DFT results

r²SCAN predicts that the (110) surface of Mn2Ga3 (P4/m) has an E$_{surf}$ of 1.16 J m⁻².
r²SCAN predicts that the (1 0 1) surface of CuNiSe$_{2}$ (P$\bar{1}$) has an E$_{surf}$ of 0.41 J m⁻².
r²SCAN gives VBe16Sn7Ge8As32 (P-4) an E$_{f}$ of -0.23 eV/atom.
r²SCAN predicts that YZrCo$_{6}$ (R3m) has a net magnetization of 0.97 Bohr magnetons per atom.
r²SCAN predicts that the (0 0 1) surface of BaAu$_{11}$Zn (C2/m) has an E$_{surf}$ of 0.80 J m⁻².
r²SCAN gives Er$_{2}$Zr$_{3}$Sn$_{4}$ (P2$_{1}$/c) an E$_{f}$ of -0.74 eV/atom.
r²SCAN gives the (1 0 0) surface of Y$_{4}$P$_{3}$S (I4/mmm) an E$_{surf}$ of 0.79 J m⁻².
rev-vdW-DF2 predicts that BiScSe3 (R3m) has an E$_{f}$ of -1.03 eV/atom.
r²SCAN gives Sc$_{3}$MgIn$_{4}$ (P4/mmm) a theoretical density of 5.80 g cm⁻³, an E$_{hull}$ (compound itself excluded from the hull) of 24 meV atom⁻¹, an E$_{coh}$ of 3.40 eV/atom and a D(E$_{F}$) of 0.36 per eV per atom.
r²SCAN predicts that Ba$_{5}$Y$_{8}$Zn$_{4}$O$_{21}$ (I4/m) has a compression modulus of 131 GPa.
r²SCAN gives CaSn4Te5 (R-3m) an E$_{f}$ of -0.58 eV/atom.
r2SCAN+rVV10 gives (H3O)4HfWF12 (C2/m) (remark: the magnetic order is undecided) a maximum on-site magnetic moment of 0.89 μ_B, a saturation magnetisation μ_0M_s of 0.08 T and an energy gain of the FM state over the most stable alternative spin configuration of 0.0 meV per magnetic atom.
r²SCAN gives Ti2N (Cmcm) a net magnetization of 0.00 Bohr magnetons per atom.
r²SCAN predicts that CsCl-type LaSb (Pm-3m) (no spin) has an atomic volume of 31.3 Å³/atom. As measured, LaSb (Fm-3m) has a volume of 34.17 Å³/atom (diffraction).
revTPSS predicts that ScPd$_{15}$Cu$_{4}$ (P4/mmm) has an E$_{f}$ of -0.21 eV/atom.
r²SCAN gives the (2 1 1) surface of pyrochlore Y$_{2}$Ge$_{2}$O$_{7}$ (Fd$\bar{3}$m) an E$_{surf}$ of 1.54 J m⁻².
r²SCAN predicts that Sr$_{3}$Al$_{3}$N$_{5}$ (P$\bar{1}$) has an atomic volume of 14.6 Å³/atom.
r2SCAN+rVV10 gives Mg$_{4}$Te$_{3}$S (P$\bar{4}$3m) a compression modulus of 43 GPa.
r²SCAN predicts that Rb$_{2}$TeSe$_{4}$ (C2/m) has an E$_{f}$ of -0.74 eV/atom.
r2SCAN+rVV10 predicts that the (101) surface of BaPd3Si (Imma) has an E$_{surf}$ of 1.29 J m⁻².
r²SCAN gives Zr$_{2}$TcIn (Fm$\bar{3}$m) a net magnetization of 0.00 Bohr magnetons per atom.
RPBE predicts that the (1 1 2) surface of SmIr$_{3}$P (I4mm) has a H adsorption energy (RPBE) of -0.645 eV, an adsorption energy of CO calculated with the RPBE functional of -2.03 eV and a RPBE-calculated ΔE$_{ads}$(H) − ΔE$_{ads}$(CO) of 1.39 eV.
r²SCAN predicts that La$_{2}$CuInS$_{5}$ (Pnma) has an atomic volume of 21.6 Å³/atom.
RPBE predicts that the (0 0 1) surface of TaAs (I4$_{1}$md) (remark: on the Ta side of (001)) has a dissociative adsorption barrier of gas-phase CO$_{2}$ (RPBE) of 0.00 eV.
r²SCAN gives the (201) surface of Mn5Ga2Si (Cmcm) a work function Φ of 4.04 eV.
r²SCAN predicts that Li$_{2}$In$_{2}$SiS$_{6}$ (Cc) has an E$_{f}$ of -1.04 eV/atom.
HSE gives Cd$_{2}$Si$_{2}$AsP$_{3}$ (C2) an atomic volume of 21.9 Å³/atom.
r²SCAN gives the helium interstitial (He$_\text{i}$) in Sc$_{2}$InN (P6$_{3}$/mmc) a binding energy E$_{b}$ of one inserted He atom of -2.05 eV, a volume change on inserting one He atom of 5.2 Å^3 and a change in total magnetic moment of the cell on adding one He atom of 0.00 μ_B.
HSE06, as a correction to r2SCAN+rVV10 predicts that the (0 1 0) surface of RbPrCdTe$_{3}$ (Cmcm) (remark: 4f levels left out) has an ionization potential from the HSE06 hybrid functional of 3.78 eV and an EA (HSE06, most stable surface) of 1.68 eV.
r²SCAN gives Zr$_{6}$O (P$\bar{3}$1m) (no spin) an E$_{f}$ of -0.86 eV/atom.
r²SCAN predicts that UNiOs$_{2}$ (Fm$\bar{3}$m) has an atomic volume of 15.9 Å³/atom.
r2SCAN+rVV10 gives the (310) surface of A15 Mo3Sn (Pm-3n) a work function Φ of 4.37 eV.